{"formula": "hexagonal Cu2 Sc1 Sn3", "sg": "P6/mmm, No. 191", "xc": "PBEsol", "lowest optical phonon at the zone centre (negative if imaginary) [cm⁻¹]": -80.25}
{"formula": "tetragonal Hf1 O4 Si1", "sg": "I-4m2, No. 119", "xc": "PBEsol", "volume [Å³ per atom]": 23.0, "experimental value": "Hf1 O4 Si1 (I41/amd): volume 10.73 Å³/atom (diffraction)"}
{"formula": "tetragonal Au2 Ba1 Ga2", "sg": "I4/mmm, No. 139", "case": "uniaxially strained by +1.5% along [001]", "xc": "r²SCAN", "lowest optical phonon at the zone centre (negative if imaginary) [cm⁻¹]": 56.07}
{"formula": "hexagonal Cu1 Mg1 P1", "sg": "P6_3mc, No. 186", "xc": "r²SCAN", "density [g/cm³]": 4.443, "mean distance to the nearest neighbour [Å]": 2.460, "lattice constant a [Å]": 3.953, "lattice constant c [Å]": 6.563, "shortest distance from Cu to another atom [Å]": 2.375}
{"formula": "monoclinic As1 Ga2 In2 Sb3", "sg": "Pm, No. 6", "xc": "HSE06", "volume [Å³ per atom]": 30.3}
{"formula": "monoclinic Au1 Br4 In1 Rb2", "sg": "P2/m, No. 10", "xc": "r²SCAN", "electron effective mass [electron masses]": 1.35}
{"formula": "rhombohedral Al1 In2 N4 Sc1", "sg": "R3m, No. 160", "xc": "PET-MAD-S 1.6+D3(BJ) (machine-learned potential)", "lowest optical phonon at the zone centre (negative if imaginary) [cm⁻¹]": 109.7}
{"formula": "InAl2SeS2", "sg": "C2/m", "xc": "PET-OMat-S+D3(BJ) (machine-learned potential)", "bulk modulus [GPa]": 25}